First-principles data

Q: What does HSEsol give for VP (Fm-3m) (remark: doubtful)?
A: The theoretical band-gap energy is 0.00 eV.

Task: estimate the HSE06@PBE result for InGaO3 (R3c) (uniaxially strained by +4.5% along [0001], zero transverse strain).
Answer: theoretical band-gap energy 2.97 eV
Measurements on unstrained InGaO3 (β-Ga2O3 type, C2/m) find a band gap of 3.3 eV (approximate).

Q: What does DFT-LDA give for WMo5 (P4/mmm) (-2.4% uniaxial strain along [001], other dimensions held)?
A: The theoretical band-gap energy is 0.00 eV.

Task: estimate the DFT (PBEsol) result for WPtNi (Imm2) (applied [001]–[100] shear of +2.4%).
Answer: theoretical band-gap energy 0.00 eV

Q: What does DFT (PBE) give for TiAgAl2 (P3m1)?
A: The theoretical band-gap energy is 0.00 eV.

Q: What does r2SCAN meta-GGA give for betaII-Li3VO4 (+0.8% strain applied along the [010] axis)?
A: The theoretical band-gap energy is 4.30 eV.
Experimentally, unstrained Li3VO4 (Pmn21) has an optical gap of 3.87 eV (single crystal, UV-visible transmission edge).

Task: estimate the GW (G0W0@LDA) result for wurtzite MgO (P63mc).
Answer: theoretical band-gap energy 6.00 eV
Measurements on MgO (rock-salt, Fm-3m) find a band gap of 7.8 eV (approximate).

Task: estimate the GW (G0W0@PBE) result for CsAu3AsCl (P3m1) (in the CsAu3PCl lattice).
Answer: theoretical band-gap energy 0.91 eV

Task: estimate the GW (G0W0@PBE) result for CsCdAs3O6 (R3).
Answer: theoretical band-gap energy 4.23 eV

Task: estimate the DFT-LDA result for NbAs (I41md) (in the NbP lattice).
Answer: theoretical band-gap energy 0.00 eV
Experimentally, unstrained NbAs (I41md) has a band gap of 0 eV (metallic, no gap).

Task: estimate the DFT (PBEsol) result for a freestanding sheet of WMo3SeTe7 (+0.5% in-plane biaxial strain).
Answer: theoretical band-gap energy 0.00 eV

Task: estimate the DFT (PBEsol) result for Cd4SSeTe2 (Pm) (+2.4% biaxial strain in the (001) plane, other dimensions held).
Answer: theoretical band-gap energy 0.00 eV

Q: What does DFT-LDA give for ZnO (P42/mnm)?
A: The theoretical band-gap energy is 0.74 eV.
In the lab, ZnO (wurtzite, P63mc) shows a band gap of 3.37 eV.

Task: estimate the HSE03 result for beta-quartz GeO2.
Answer: theoretical band-gap energy 5.00 eV
Experiment gives GeO2 (rutile, P42/mnm) a band gap of 4.68 eV (10 K, optical absorption).

Q: What does r2SCAN meta-GGA give for LuNbO4 (P2/c) (+0.75% (001) biaxial strain)?
A: The theoretical band-gap energy is 3.81 eV.

Q: What does PBEsol+D3 give for Zn2Ge2N3Cl3 (R3)?
A: The theoretical band-gap energy is 1.14 eV.

Task: estimate the r2SCAN meta-GGA result for VSnPtSe6 (P3m1) (-1% (0001) biaxial strain).
Answer: theoretical band-gap energy 0.00 eV

Task: estimate the HSE06@PBE result for Pb2HfGeN4 (Cm) (+2% strain applied along the [100] axis).
Answer: theoretical band-gap energy 2.58 eV

Q: What does HSE06 hybrid DFT give for VCl2 (C2/m) (applied [010]–[001] shear of +4.5%)?
A: The theoretical band-gap energy is 4.12 eV.

Task: estimate the DFT-LDA result for Hf2GeSiO8 (I-4).
Answer: theoretical band-gap energy 4.33 eV

Q: What does r²SCAN+rVV10 give for SnSSe (P3m1)?
A: The theoretical band-gap energy is 0.63 eV.
Experiment gives SnSSe (alloy, P-3m1) a band gap of 1.59 eV (nanostructure, diffuse reflectance).

Q: What does r2SCAN meta-GGA give for AgInOSe (P3m1)?
A: The theoretical band-gap energy is 0.00 eV.

Q: What does DFT (PBE) give for Ba2HfPbO6 (P4/mmm) (remark: doubtful: the gap is so narrow that the bands may be crossed or inverted)?
A: The theoretical band-gap energy is 0.14 eV.

Q: What does AM05 give for GeBi2Se2Te2 (I-4m2)?
A: The theoretical band-gap energy is 0.00 eV.